| formula | symmetry | functional | result | measured |
|---|---|---|---|---|
| BaCu₂O₄ | #88 | r2SCAN meta-GGA | softest optical mode frequency at q = 0 (negative if unstable) 111.0 cm-1; mean phonon thermal conductivity κ_ph at a temperature of 300 K 7.148 W m⁻¹ K⁻¹; κ_L (⊥ c, 300 K) 7.513 W m⁻¹ K⁻¹; c-axis lattice thermal conductivity at room temperature 6.420 W m⁻¹ K⁻¹; average lattice thermal conductivity of the isotopically pure crystal at room temperature 7.187 W m⁻¹ K⁻¹ | - |
| LuSc₂S₃ | #164 | r2SCAN+SOC | cell volume per atom 18 Å³ per atom | - |
| BaZrF6 | Fm-3m | HSE06 hybrid DFT | cell volume per atom 24 Å³ per atom | BaZrF6 (Cmme): volume 15.02 Å³/atom (293 K, diffraction) |
| BaSrSi | #216 | MS-PBEl | E_f -0.3 eV/atom | - |